| Crystal | Symmetry | System | Functional | Cell volume per atom [Å³ per atom] | observed |
|---|---|---|---|---|---|
| ordered Mg0.5Zn0.5O | #160 | - | PET-OMAD-S (machine-learned potential) | 11.9 | - |
| IrO2 | P42/mnm | -2.25% biaxial strain in the (100) plane | r²SCAN | 10.5 | unstrained IrO2 (P42/mnm): volume 10.68 Å³/atom (diffraction) |
| NaLiSe | #216 | - | PBE | 22.8 | - |
| ilmenite-type CdGeO3 | - | - | LDA | 11.0 | CdGeO3 (C2/c): volume 12.98 Å³/atom (diffraction) |
| zinc-blende BeSe | F-43m | -2.4% uniaxial strain along [110] | PBEsol | 16.6 | - |
| CaMg3O4 | #221 | - | PBE+D3 | 11.0 | - |
| fergusonite LaNbO4 | C2/c | at 12 GPa | PBE | 13.0 | LaNbO4 (C2/c) at ambient pressure: volume 13.95 Å³/atom (diffraction) |
| In4As3N | P-43m | - | PBEsol | 24.5 | - |
| wurtzite GaN | P63mc | -2% biaxial strain in the (0001) plane | GFN1-xTB (tight binding) | 12.6 | unstrained GaN (P63mc): volume 11.52 Å³/atom (diffraction) |
| L12 TiZn3 | #221 | - | PBEsol | 14.3 | volume 15.20 Å³/atom (diffraction) |
| Ba2NH | #166 | - | PBEsol | 23.2 | volume 23.97 Å³/atom (293 K, diffraction) |
| B2 ScCu | #221 | - | PBEsol | 16.5 | volume 17.26 Å³/atom (diffraction) |
| CaF2-type NiSi2 | - | at 15 GPa | CHGNet 0.3.0 (machine-learned potential) | 12.2 | NiSi2 (Fm-3m) at ambient pressure: volume 13.17 Å³/atom (diffraction) |
| Ge3C | P-4m2 | - | GFN1-xTB (tight binding) | 18.3 | - |
| Si-II | - | - | MACE-MPA-0 (machine-learned potential) | 15.2 | Si (Fd-3m): volume 20.02 Å³/atom (diffraction) |
| Na2Te | Fm-3m | - | PET-OMAD-S (machine-learned potential) | 31.8 | volume 32.60 Å³/atom (diffraction) |
| TaSb2 | #140 | - | MACE-MPA-0 (machine-learned potential) | 21.9 | - |
| AgSn2 | #225 | - | MACE-MPA-0 (machine-learned potential) | 26.5 | - |
| RhSe2 | P42/mnm | - | r²SCAN | 20.7 | RhSe2 (Pa-3): volume 17.84 Å³/atom (diffraction) |
| t-ZrO2 | - | - | PBEsol | 11.1 | volume 11.16 Å³/atom (diffraction) |
| cubic BAs | - | +1.2% (001) biaxial strain | PET-OMat-S (machine-learned potential) | 14.2 | unstrained BAs (F-43m): volume 13.63 Å³/atom (diffraction) |
| Cd3Se2Te | #164 | - | LDA | 22.9 | - |
| rock-salt HfN | Fm-3m | - | SevenNet-l3i5 (machine-learned potential) | 11.7 | volume 11.53 Å³/atom (diffraction) |
| MgPbS2 | #123 | - | PET-OMAD-S (machine-learned potential) | 22.2 | - |